| Formula | Symmetry | System | Theory | Remark | Result | observed |
|---|---|---|---|---|---|---|
| HfMoZrWO<sub>8</sub> | P2 | - | DFT-PBEsol | - | density 7.043 g/cm³; mean distance to the nearest neighbour 2.000 Å; lattice constant a 5.659 Å; lattice constant b 5.657 Å; lattice constant c 5.707 Å; β of the conventional cell 119.0 ° | - |
| NbW | R-3m | - | optB88-vdW | - | density of states within about 0.2 eV of the Fermi level 1.184 states/eV per atom; mean Fermi velocity 4.872 10⁵ m/s | - |
| Cd<sub>2</sub>Hg<sub>2</sub>ZnSe<sub>5</sub> | Imm2 | - | DFT (LDA) | without LO-TO splitting | highest zone-center phonon frequency 221 cm-1 | - |
| CuNi2AuSn2 | P-3m1 | - | DFT (LDA) | - | density of states within about 0.2 eV of the Fermi level 0.341 states/eV per atom | - |
| Ru<sub>4</sub>Ge<sub>3</sub>Si | R3 | +2% isotropic strain within the (0001) plane | GW (G0W0@PBE) | doubtful: the step to a band edge, which was taken from another method's bands, may not hold here | calculated smallest direct gap 0.336 eV | - |
| Pb2TiSnO6 | P4/mmm | - | DFT (LDA) | - | volume 12.6 Å³/atom | - |
| δ-tungsten mononitride | P-6m2 | uniaxially strained by +1.6% along [1-100] | SevenNet-0 (machine-learned potential) | - | volume 10.4 Å³/atom | unstrained WN (P-6m2): volume 10.23 Å³/atom (diffraction) |
| GaScO<sub>3</sub> | Cm | in the unit cell of GaAlO<sub>3</sub> | DFT (LDA) | - | hole mass (harmonic mean over directions) 1.801 m_e | - |
| PbTiCSe | P3m1 | - | DFT (LDA) | - | density of states within about 0.2 eV of the Fermi level 0.411 states/eV per atom; mean Fermi velocity 6.045 10⁵ m/s | - |
| zinc chloride | R-3m | at 1.5 GPa | HSE06@PBE | - | calculated band gap 5.69 eV | - |
| SrYCo4C4 | F222 | - | DFT-PBEsol | - | density of states within about 0.2 eV of the Fermi level 0.687 states/eV per atom | - |
| CaZnSeTe | R3m | at 1.5 GPa | DFT-PBE | - | volume 24.9 Å³/atom | - |
| Ga<sub>3</sub>AlO<sub>6</sub> | Cm | - | PBE+D3 | - | mean electron effective mass 0.26 m_e | - |
| CaMnAsBr | Pmm2 | - | DFT-PBEsol | not the ground state | formation energy -0.64 eV/atom | - |
| Fe<sub>5</sub>Co<sub>2</sub>Pd<sub>2</sub>Ni | Amm2 | uniaxially strained by +1% along [100] | EAM (force field) | doubtful: it relaxed to a cell whose proportions differ from the given one's by over 8% | energy relative to the unstrained cell 0.229 meV/atom; uniaxial stress, positive in tension 0.596 GPa | - |
| NbW<sub>2</sub>CN<sub>2</sub> | P-6m2 | - | DFT-PBEsol | - | bulk modulus 387 GPa | - |
| Nb<sub>4</sub>TaVC<sub>2</sub>N<sub>4</sub> | Cm | uniaxially strained by +2% along [100] | r²SCAN+rVV10 | - | density of states within about 0.4 eV of the Fermi level 0.479 states/eV per atom | - |
| Ge<sub>3</sub>Si | P-4m2 | - | B3PW91 | - | calculated smallest direct gap 1.464 eV | - |
| CuCo<sub>3</sub>PtNi<sub>3</sub> | P-4m2 | - | TPSS | - | net magnetic moment 0.91 μB/atom | - |
| In<sub>3</sub>GaSe<sub>4</sub> | P3m1 | uniaxially strained by +1% along [11-20] | PBE+D3(BJ) | - | mean transverse strain -0.251 % | - |
| alpha-Si3N4 | P31c | -0.75% biaxial strain in the (0001) plane | DFT-PBEsol | - | hole mass (harmonic mean over directions) 1.425 m_e; energy relative to the unstrained cell 1.849 meV/atom; mean in-plane stress, positive in tension -3.599 GPa | - |
| Li<sub>3</sub>Fe<sub>3</sub>PdO<sub>8</sub> | R-3m | - | DFT-PBEsol | - | net magnetic moment 0.97 μB/atom | - |
| TaVO<sub>5</sub> | C2/m | +2% isotropic strain within the (001) plane | DFT-PBE | - | volume 16.6 Å³/atom | unstrained TaVO5 (Pnma): volume 16.19 Å³/atom (diffraction) |
| Ge4SSe2Te | Pm | +1.5% uniaxial strain along [001] | DFT-PBEsol | - | mean electron effective mass 0.24 m_e | - |